DFT results

At the r²SCAN level, Ge2Sb4SeTe7 (space group Cm) shows a calculated smallest direct gap of 0.290 eV. According to PBE+D3, AlGaO$_3$ (aluminum gallium oxide) (space group R3c) (+2% isotropic strain within the (11$\bar{2}$0) plane) has a volume of 9.6 Å³/atom. At the GGA-PBE level, LuRh$_3$B (lutetium rhodium boride) (space group Pm$\bar{3}$m) shows a volume of 14.5 Å³/atom. Experiment gives it a volume of 13.99 Å³/atom (diffraction). According to PET-OMat-S (machine-learned potential), RuCoNiSi6 (space group Imm2) has a volume of 13.8 Å³/atom. At the rSCAN level, PdTeSe (space group P3m1) (remark: doubtful) shows a mean Fermi velocity of 6.008 10⁵ m/s. According to LAK, YLuSi2O7 (space group C2) (+1% uniaxial strain along [001]) has a mean electron effective mass of 0.51 m_e. At the GGA-PBEsol level, B2CS (space group R3m) (-1.2% biaxial strain in the (11-20) plane) shows a strain normal to the (11-20) plane of 0.350 %. At the GGA-PBE level, InGa2Al3P6 (space group P31m) shows a calculated band gap of 1.56 eV. According to GGA-PBE, ZrWMo$_2$Se$_2$Te$_6$ (space group Pm) has a density of states within about 0.4 eV of the Fermi level of 0.433 states/eV per atom. According to GGA-PBEsol, Sr$_2$ZnTeO$_6$ (space group C2/m) ((001) plane strained biaxially by +1.5%, remaining dimensions unchanged) has an energy relative to the unstrained cell of 4.914 meV/atom and a mean in-plane stress, positive in tension of 4.391 GPa. According to GGA-PBEsol, BaLiAgGeSe4 (space group I-4) (+3% uniaxial strain along [001]) has a volume of 25.7 Å³/atom. According to GGA-PBE, Ge$_4$SeS$_3$ (space group Cm) has an energy relative to the R3m order of -1.109 meV/atom.